DFT results

crystal & space group & theory & cell volume per atom [Å³ per atom] & lab value \\
\hline
Y3Sc & P63/mmc & r²SCAN & 31.4 & - \\
Ta2RhPt & I4/mmm & r²SCAN & 15.8 & - \\
Ca₃Ti₂Si₄O₁₄ & C2/c & r²SCAN+U & 11.9 & - \\
ScZrPt6 & P4/mmm & r²SCAN & 16.0 & - \\
RhAuAl₂ & P4/mmm & r²SCAN & 14.6 & - \\
BaPd₅As₃ & Cmcm & r²SCAN & 19.0 & - \\
Tl₃Sm₂HoTe₆ & C2/m & r²SCAN+rVV10 & 34.6 & - \\
RbPuSn2Br8 & P-1 & r²SCAN+U & 38.6 & - \\
Cs₃Sr₂NpO₆ & C2/m & r²SCAN & 20.1 & - \\
PdCu3Au7 & P3m1 & r²SCAN & 16.6 & - \\
MgNiZn3 & P1 & r²SCAN & 14.2 & - \\
Na₄CrO₅ & I4 & r²SCAN & 11.9 & - \\
KIn₅Te₈ & C2/m & r²SCAN+rVV10 & 34.1 & - \\
NbV₅Cr₆ & Immm & r²SCAN & 13.2 & - \\
BiSBr & Pnma & r²SCAN+rVV10 & 29.1 & volume = 26.00 Å³/atom (diffraction) \\
C24H18Cl4Mn2N12 & P-1 & r²SCAN+rVV10 & 11.4 & - \\